r2SCAN meta-GGA run on barium magnesium fluoride in Cmc2₁, orthorhombic finished: average volume per atom = 14.5 Å3/atom; vs experiment: volume = 14.47 Å³/atom (150 K, diffraction)
r2SCAN meta-GGA run on AlGd₂Li in Fm3̄m, cubic finished: average volume per atom = 25.1 Å3/atom
DFT (PBE) run on Ca₄Cu₃O₇ in Immm, orthorhombic finished: average volume per atom = 12.4 Å3/atom
DFT (PBE) run on CuHf₂Ni in P2₁/m, monoclinic, non-spin-polarized finished: average volume per atom = 16.8 Å3/atom